First-principles data

When cesium hexafluorostannate (Fm-3m) is calculated with WC, the calculated smallest direct gap is 5.915 eV.
We ran ωB97X on C4H3IN2 (P2_1/c) (in the unit cell of C4H3BrN2) and found that its calculated smallest direct gap is 8.368 eV.
We ran r2SCAN+D4 on C20H20S2 (P-1) and found that its calculated smallest direct gap is 2.961 eV.
In experiments on unstrained Ag2Se (orthorhombic, P212121), the band gap is 0.15 eV. We ran r2SCAN meta-GGA on silver selenide (Cmcm) (in the unit cell of Ag2S) and found that its calculated smallest direct gap is 1.267 eV.
We ran r2SCAN meta-GGA on ZnGaSiN3 (Cc) and found that its calculated smallest direct gap is 3.533 eV.
When ordered Hg0.25Zn0.75Te (I-42m) is calculated with HSE06 hybrid DFT, the calculated smallest direct gap is 1.502 eV.
We ran PBEsol0 on Be8CoIrAl2 (P-4m2) (+1% uniaxial strain along [100], other dimensions held) (remark: doubtful: the k-points may have missed a band edge, or a crossing of bands) and found that its calculated smallest direct gap is 1.595 eV.
When Ag3P11 (Cm) is calculated with HSEsol, the calculated smallest direct gap is 1.858 eV.
We ran HSE06+D3(BJ) on C4H6N4O3S2 (P-1) (P = 4 GPa) (remark: doubtful: the cell isn't fully relaxed) and found that its calculated smallest direct gap is 4.310 eV and its hole mass (harmonic mean over directions) is 4.892 m_e.
We ran HSE06+D3(BJ) on C6H9FO4 (P2_12_12_1) (P = 4 GPa) (remark: doubtful: the cell isn't fully relaxed) and found that its calculated smallest direct gap is 5.950 eV.
We ran rVV10 on C2F6Br5SeTa (Cmc2_1) and found that its calculated smallest direct gap is 1.968 eV.
When Li2Mg2Ca3P4 (P-3m1) is calculated with HSE06 hybrid DFT, the calculated smallest direct gap is 2.844 eV and the median energy of the optical transitions is 5.035 eV.
We ran mTASK on AgZn2GaSe4 (I-42m) and found that its calculated smallest direct gap is 2.151 eV.
When bismuth tungstate (C2/m) (uniaxial ε_[010] = -4.5%, ε⊥ = 0) is calculated with r2SCAN meta-GGA, the calculated smallest direct gap is 2.483 eV.
Measurements on N2 (Pa-3) find an optical gap of 8.5 eV (film, 6 K, VUV absorption). When nitrogen (R-3c) is calculated with DSH, the calculated smallest direct gap is 15.04 eV.
When ordered Mg0.5Cd0.5Se (Amm2) (in the unit cell of MgCdTe2) is calculated with DFT-LDA, the calculated smallest direct gap is 0.770 eV.